At the DFT-r2SCAN level, FeGe (iron germanide) (F4̄3m, cubic) (no spin) shows a volume of 18.0 Å³ per atom. As measured, FeGe (P213) has a volume of 12.89 Å³/atom (diffraction). According to DFT-PBEsol, a (101̄1) slab of NbN (niobium nitride) (P6̄2m, hexagonal) has a work function of 4.01 eV. Experiment gives NbN (phase not stated) a work function of 3.92 eV.